First-principles data

SiGe (Ama2) by GFN1-xTB (tight binding) → volume 23.1 Å³/atom
SnSiO$_{4}$ (Cmmm), biaxially strained by +0.75% in the (001) plane by SevenNet-0+D3(BJ) (machine-learned potential) → volume 10.2 Å³/atom
Pb$_{2}$Si$_{6}$CGe$_{7}$ (P3m1), at 0.5 gigapascals by MACE-MPA-0 (machine-learned potential) → volume 22.3 Å³/atom
cubic CaF$_{2}$, uniaxially strained by -1% along [001] by MACE-MPA-0 (machine-learned potential) → volume 14.0 Å³/atom; vs measured: unstrained CaF2 (Fm-3m): volume 13.59 Å³/atom (diffraction)
Zr$_{6}$Ni$_{16}$Ga$_{6}$Ge (Fm-3m) by DFT-PBE → volume 13.7 Å³/atom
Li$_{4}$PCl (R-3m), biaxially strained by -4.5% in the (0001) plane by vdW-DF-cx → volume 17.3 Å³/atom
VCuCl2F (P2/m) by DFT-PBEsol → volume 16.8 Å³/atom
rock-salt HgTe by PET-OMat-S (machine-learned potential) → volume 29.1 Å³/atom; vs measured: HgTe (F-43m): volume 33.50 Å³/atom (diffraction)
BaCoO$_{2}$ (P3$_{1}$21) by DFT-PBEsol → volume 15.9 Å³/atom; vs measured: volume 16.62 Å³/atom (diffraction)
Y3CF5 (P-62m), at 2 GPa by PET-OMAD-S (machine-learned potential) → volume 13.8 Å³/atom
ZnTe by SCAN → volume 27.9 Å³/atom; vs measured: volume 28.08 Å³/atom (diffraction)
monoclinic Ga$_{2}$S$_{3}$ by DFT-r2SCAN → volume 22.0 Å³/atom; vs measured: volume 21.34 Å³/atom (294 K, diffraction)
GaBN$_{2}$ (P-6m2) by rev-vdW-DF2 → volume 12.7 Å³/atom
ordered Sr0.5Ba0.5HfO3 (Fm-3m, no. 225) by DFT-PBEsol → volume 14.0 Å³/atom
Bi$_{2}$BAlO$_{6}$ (P4/mmm) by DFT-PBE → volume 10.2 Å³/atom
PbHg$_{6}$Te$_{7}$ (R3m) by DFT-PBE → volume 38.4 Å³/atom